DFT results

r2SCAN meta-GGA predicts that PdNiFe2 in Pmma has a formation energy of 0.0 eV/atom.
r2SCAN meta-GGA gives Ir2Ag2O7 in Imma a formation energy of -0.6 eV/atom.
r2SCAN meta-GGA predicts that Zn2Ni13V3 in Cmmm has a shear modulus of 91 GPa and a Young's modulus of 240 GPa.
HSE06 hybrid DFT predicts that RhNaSeS in R3m has a computed band gap of 1.9 eV.
Measurements on Ru2USi2 (I4/mmm) find a bulk modulus of 190 GPa (powder, 6 K). r2SCAN meta-GGA gives Ru2USi2 in I4/mmm a bulk modulus of 168 GPa.
HSE06 hybrid DFT predicts that SnLiN in P6_3mc has a computed band gap of 1.4 eV.
When InCsSe2 (phase not stated) is measured, the band gap is 2.81 eV. HSE06 hybrid DFT predicts that InCsSe2 in C2/c has a computed band gap of 2.7 eV.
r2SCAN meta-GGA gives double perovskite Ba2LiIO6 a hole self-trapping energy of 0.54 eV and a depth of the self-trapped hole's level of 1.93 eV.